[evGW@r²SCAN] trigonal MgZn₂Se₃ (P31m, #157): calculated smallest direct gap = 3.428 eV
[DFT-HSE06] CsPb2F5 (I4/mmm): calculated smallest direct gap = 4.819 eV
[DFT-HSE06] SrAlInSnO6 (R3), +2% biaxial strain in the (11-20) plane: calculated smallest direct gap = 4.410 eV
[RS-DDH] monoclinic magnesium metagermanate (MgGeO₃) (C2/m, #12): calculated smallest direct gap = 5.886 eV [expt.: MgGeO3 (Pbca): optical gap 5.68 eV (polycrystal, 295 K, diffuse reflectance)]